First-principles data

formula; space group; case; method; remark; result; measured
rhombohedral Ba₂MgPd; R3m; -; SCAN; -; "density of states within about 0.2 eV of the Fermi energy 0.651 states/eV per atom; average Fermi velocity 3.445 10⁵ m/s"; -
ZrNi2P2; I4/mmm; +1% biaxial strain in the (100) plane, other dimensions held; MS-B86bl; -; "density of states within about 0.2 eV of the Fermi energy 0.367 states/eV per atom; strain energy 3.478 meV per atom; mean in-plane stress σ∥ (positive = tensile) 4.178 GPa"; -
tetragonal GaAl₂BN₄; I-42m; at 6 GPa; PET-MAD-S 1.6 (machine-learned potential); -; "average lattice thermal conductivity at 300 K 80.81 W/mK; lattice contribution to the thermal conductivity normal to the c axis at 300 K 86.35 W/mK; lattice contribution to the c-axis thermal conductivity at 300 K 69.72 W/mK; κl,avg (300 K, no isotope scattering) 84.85 W/mK"; -
tetragonal YGaSi₂; P4/mmm; -; PBEsol; -; "density of states within about 0.2 eV of the Fermi energy 0.381 states/eV per atom; arithmetic mean of the Voigt and Reuss shear moduli 43.26 GPa; E_Hill 111.4 GPa; stiffness matrix element C11 131.8 GPa; stiffness matrix element C12 62.03 GPa; stiffness matrix element C13 69.00 GPa"; -
Pb2Se3S; Fmm2; -; PBEsol; -; heat of formation -0.32 eV/atom; -
γ-TaNO; -; ε_biax = +1.2% in the (100) plane; r²SCAN; without LO-TO splitting; highest optical phonon frequency at Γ 962 cm^-1; unstrained TaNO (P21/c): highest zone-centre phonon = 835 cm⁻¹ (powder, Raman at ambient conditions)
tetragonal SrAuCuGe₂; I-4m2; ε_biax = +0.75% in the (001) plane; MS-B86bl; -; average volume per atom 20.2 Å³/atom; -
tetragonal Mn₂PdGe; P4/mmm; -; r²SCAN; without LO-TO splitting; highest optical phonon frequency at Γ 233 cm^-1; -
orthorhombic ZrBiSe; Immm; -; r²SCAN; -; average volume per atom 25.1 Å³/atom; -
monoclinic C₂Cl₄S₂; P2₁/c; -; PET-MAD-S 1.6+D3(BJ) (machine-learned potential); -; lowest optical phonon frequency at Γ (imaginary shown as negative) 27.25 cm^-1; -
orthorhombic Zr₃Pd₄BiAs₃; I222; -; PET-OMAD-S (machine-learned potential); -; K0 107 GPa; -
MoNi2Al; P4/mmm; -; PBEsol; -; "stiffness matrix element C13 180.9 GPa; stiffness matrix element C33 263.3 GPa; stiffness matrix element C44 156.3 GPa; ν (Hill average) 0.300; polycrystalline P-wave velocity 6.491 km/s; shear sound speed (polycrystalline) 3.472 km/s"; -
rhombohedral NaYSSe; R3m; -; r²SCAN; -; CBM effective mass 0.54 mₑ; -
monoclinic Zn₂HgGe₃As₆; C2; -; WC; -; heat of formation -0.02 eV/atom; -
monoclinic Hg₂Ag₃; C2/m; -; HSE06; -; average volume per atom 19.3 Å³/atom; -
monoclinic CdHgZn₂S₄; Cm; +1.5% [010] uniaxial strain; PBEsol; -; lowest optical phonon frequency at Γ (imaginary shown as negative) 30.06 cm^-1; -
tetragonal YAu₂In₂; I4/mmm; -; optB86b-vdW; doubtful: it includes the strain energy of another functional's geometry; heat of formation -0.49 eV/atom; -
Mg2ZnN2; C2/m; -; PBEsol; -; lowest optical phonon frequency at Γ (imaginary shown as negative) 106.8 cm^-1; -
trigonal MgCd₃Zn₂S₆; P3m1; -; r²SCAN; -; CBM effective mass 0.20 mₑ; -
LiCu2PSe4; I-42m; -; PET-MAD-S 1.6+D3(BJ) (machine-learned potential); without LO-TO splitting; highest optical phonon frequency at Γ 384 cm^-1; -
monoclinic Cs₂OsO₂F₄; C2/m; -2.4% [001] uniaxial strain; r²SCAN; -; "strain energy 0.830 meV per atom; uniaxial tensile stress (negative in compression) -0.600 GPa"; -
hexagonal LaAuSi; P6₃mc; -; HSE06; -; average volume per atom 23.3 Å³/atom; -
Y3RuNi2; P4/mmm; -; SevenNet-0 (machine-learned potential); -; lowest optical phonon frequency at Γ (imaginary shown as negative) 53.93 cm^-1; -
trigonal Ca₂Au₂PSb; P3m1; at 2 GPa; MS2; -; density of states within about 0.2 eV of the Fermi energy 0.134 states/eV per atom; -
trigonal NaLiBe₂Bi₂; P-3m1; -; AM05; doubtful: the cell is unstable against strain in DFT; "stiffness matrix element C11 98.36 GPa; stiffness matrix element C12 22.53 GPa; stiffness matrix element C13 10.54 GPa; stiffness matrix element C33 41.01 GPa; stiffness matrix element C44 -4.00 GPa"; -
cubic CuNi₃In₄; Im-3m; -; MACE-MPA-0 (machine-learned potential); without LO-TO splitting; highest optical phonon frequency at Γ 185 cm^-1; -
tetragonal HfTaNbAu; I4/mmm; -; PBEsol; -; heat of formation -0.19 eV/atom; -
AgCd2GaS4; I-42m; -; PBEsol; -; CBM effective mass 0.12 mₑ; -
tetragonal Ti₂Rh; I4/mmm; -; PBEsol; -; K0 177 GPa; -
tetragonal Sr₅Ga; P4/mmm; -; MACE-MPA-0 (machine-learned potential); without LO-TO splitting; highest optical phonon frequency at Γ 111 cm^-1; -
Ba2CuAuO4; P4/mmm; -; PBEsol; doubtful; density of states within about 0.2 eV of the Fermi energy 0.636 states/eV per atom; -
tetragonal VPt; P4/mmm; ε_biax = -2% in the (001) plane; HSE06; -; "density of states within about 0.2 eV of the Fermi energy 0.403 states/eV per atom; average Fermi velocity 7.345 10⁵ m/s; strain energy 20.56 meV per atom; mean in-plane stress σ∥ (positive = tensile) -13.19 GPa"; -